Simulation summary

[EAM (force field)] ε-Fe, (0001) facet, 5.7 Å slab: surface energy σ = 2.27 J m-2; vs experiment: Fe (Im-3m): mean surface energy 2.1 J/m² (generally measured just below the melting point)
[r2SCAN+rVV10] rhombohedral LiH in R-3m, neutral Li vacancy, -2.4% biaxial (111) strain, 54-atom supercell, H-rich conditions (remark: doubtful: it includes the strain energy of another functional's geometry): energy of formation = 2.54 eV
[PET-OMat-S (machine-learned potential)] cubic Ti6Pt7Al16 in Fm-3m, Sn substitutional on Al (12-fold site), 1 out of 16: energy of substitution = 1.58 eV
[DFT-PBEsol] monoclinic Sc4InAlGa2N8 in P2/m: bulk elastic modulus = 188 GPa
[PBE+D3(BJ)] hexagonal NbMoS2Se2 in P-6m2, neutral S-on-Se antisite defect, periodic cell with 24 atoms: mean radial shift ⟨Δr⟩ of the defect's first neighbours (negative if inward) = -0.025 angstrom, greatest distance moved by any host atom = 0.025 angstrom
[DFT-PBEsol] cubic NbRu2Al in Fm-3m: volume per atom = 14.4 Å³ per atom; vs experiment: volume 14.43 Å³/atom (diffraction)
[DFT-PBEsol] orthorhombic BaSrHfPbO6 in Pmmm (remark: doubtful): conduction-band effective mass = 0.28 m_0
[DFT-PBEsol] RhCo, (100) slab, ~8 Å thick ({0001} of the parent hexagonal lattice), outermost Co replaced by Al: net spin moment = 0.55 Bohr magnetons per atom
[SevenNet-0 (machine-learned potential)] CdSnS3 in R-3, In substituting for Cd, 1 in 6: energy of substitution = -0.09 eV
[DFT-PBE] tetragonal Hf3TiCN3 in P4mm, (110) facet, 6.8 Å slab: work function Φ = 2.56 eV
[HSE06@PBE] monoclinic GeSi4 in C2/m, (001) facet, 8.3 Å thick hydrogen-passivated film: ionization potential (IP) = 5.44 eV
[DFT-PBE] rhombohedral Co4SiGe3 in R3: bulk elastic modulus = 168 GPa
[PBEsol+D3(BJ)] wurtzite HgS (remark: doubtful: it includes the strain energy of another functional's geometry): enthalpy of formation = -0.25 eV/atom; vs experiment: HgS (phase not stated): formation enthalpy -58.2 kJ/mol (298 K)
[DFT (LDA)] rhombohedral AlBNSb in R3m (remark: doubtful: it includes the strain energy of another functional's geometry): enthalpy of formation = -0.35 eV/atom
[DFT-PBEsol] orthorhombic HfMoSi in Pnma: volume per atom = 16.2 Å³ per atom
[DFT-PBEsol] ZnTe, (110) facet, 13.0 Å slab: surface energy σ = 0.33 J m-2; vs experiment: surface energy 0.56 J/m² ((110) face, fracture energy, fracture experiments)